Simulation summary

Crystal, Space group, System, Theory, Remark, Result, expt.
monoclinic MgRuPb2O6, "C2/m, no. 12", "Ga_Pb, substitution level 1/6", r2SCAN, -, "near-Fermi-level density of states (DOS, window half-width ≈ 0.4 eV) 0.178 states/eV per atom; DOS spin polarization near EF 31.96 %; total spin magnetic moment of the cell 7 μB; largest atomic spin magnetic moment 1.564 μB", -
cubic elemental tantalum (Ta), "Im-3m, no. 229", -, PBEsol, -, VRH Poisson's ratio 0.358; polycrystalline P-wave velocity 4.137 km/s; transverse wave speed cT in a polycrystalline solid 1.943 km/s; ΘD (elastic) 250.0 K, "Poisson's ratio 0.35 (annealed), longitudinal speed of sound 4100 m/s (bcc), transverse speed of sound 2.09 km/s (polycrystal), Debye temperature 256 K (polycrystal, calorimetric, T^3 term of normal-state heat capacity in 3 T)"
tetragonal YbCuAs2, "P4/nmm, no. 129", "(100)-oriented surface, 3.9 Å thick film", HSEsol, doubtful: it includes the strain energy of another functional's geometry, surface energy σ 0.81 J/m2, -
monoclinic La3FeAu, "C2/m, no. 12", "(010)-oriented surface, 3.8 Å thick film", HISS, -, total magnetic moment per atom 0.03 μB/atom, -
monoclinic MgTl2SiTe2Se2, "C2, no. 5", -, LDA, doubtful: the gap is so narrow that the bands may be inverted, mh* (harmonic average over directions) 0.282 mₑ, -
orthorhombic W2Mo2Ir3Pt, "Pmm2, no. 25", "Va_Ir× (site 3 of 3), simulation box of 32 atoms", r2SCAN+rVV10, -, "near-Fermi-level density of states (DOS, window half-width ≈ 0.4 eV) 0.569 states/eV per atom", -
Cu3Au-type PdCu3, -, "Co_Pd, substitution level 1/8", HSEsol, -, "near-Fermi-level density of states (DOS, window half-width ≈ 0.4 eV) 0.223 states/eV per atom; DOS spin polarization near EF -3.35 %; largest atomic spin magnetic moment 1.991 μB", -
X1-lutetium monosilicate, -, "Ga_Si, substitution level 1/4", PBEsol, -, total spin magnetic moment of the cell 0.939 μB; largest atomic spin magnetic moment 0.169 μB, -
CdAs2, I4122, "Ag substituting for As, 1 in 16", PET-MAD-S 1.6 (machine-learned potential), -, substitutional energy 1.88 eV, -
tetragonal Pd7GaAs2, "I4/mmm, no. 139", "Pd_i×, 30-atom supercell, referenced to the pure elements", PBEsol, doubtful: a reported test of magnetic order or of stability may not show what is said of it, defect formation energy 0.13 eV, -
tetragonal YTaCo4B4, "P4/mmm, no. 123", "Va_B× (4-fold site), 40-atom supercell, referenced to the pure elements", mBEEF, doubtful: it includes the strain energy of another functional's geometry, defect formation energy 2.35 eV, -
tetragonal Zr2Sn, "I4/mmm, no. 139", "(100)-oriented surface, 9.3 Å thick film", WC, -, work function Φ 3.39 eV, -
LaH2Cl, -, "Va_H× (6-fold site) in a sheet, simulation box of 72 atoms", r2SCAN, -, geometric thickness (center to center of the outermost atoms) 7.117 Å; mean outward relaxation of the nearest neighbours around the defect -0.023 Å; largest atomic shift in the host crystal 0.060 Å, -
clausthalite (lead monoselenide), -, "Hf_Pb, substitution level 1/16", MACE-MPA-0 (machine-learned potential), -, substitutional energy -1.06 eV, -
tetragonal ScFeGe, "P4/nmm, no. 129", "Co_Fe, substitution level 1/8", PBEsol+DMFT, -, largest persistent d-electron local moment in the paramagnet 1.211 μB; maximum instantaneous local moment of a d shell 2.051 μB, -
Y9ZnGa2, Cmmm, -, PBEsol, -, polycrystalline P-wave velocity 4.066 km/s; transverse wave speed cT in a polycrystalline solid 2.303 km/s; ΘD (elastic) 255.1 K, -